DFT results

PET-OMat-S (machine-learned potential) predicts that TiNbV2N4 in #123 has an average volume per atom of 9.7 A^3/atom.
rev-vdW-DF2 gives W4SeTe7 in #6 (uniaxial [100] strain of +1.6%) a hole conductivity effective mass (directional harmonic mean) of 1.345 m0, a strain energy of 2.493 meV/atom and an axial stress under uniaxial loading (tensile positive) of 2.017 GPa.
r2SCAN+D3(BJ) gives Ta2PdS6 in #12 (-0.75% biaxial strain parallel to (001)) an electronic density of states near the Fermi level (within about 0.2 eV) of 0.102 states/eV per atom, a strain energy of 0.944 meV/atom and an average in-plane stress (tensile positive) of -0.987 GPa.
r2SCAN gives NiFe in R-3m an enthalpy of formation of 0.00 eV atom⁻¹.
LDA predicts that Ca3TeO6 in #148 has an electron effective mass m* of 0.56 m0.
PBEsol gives RhCo2Ir2Al5 in #123 a magnetization M of 0.05 Bohr magnetons per atom.
Experimentally, unstrained CsCoCl3 (P63/mmc) has an ordered moment of 3.11 μB (single crystal, for Co, neutron diffraction). HSE03 gives CsCoCl3 in #194 (+2.25% (0001) biaxial strain, out-of-plane dimension fixed) a maximum local spin moment of 2.667 μ_B.
WC gives Hf2VNi3 in #166 an electronic density of states near the Fermi level (within about 0.2 eV) of 1.169 states/eV per atom.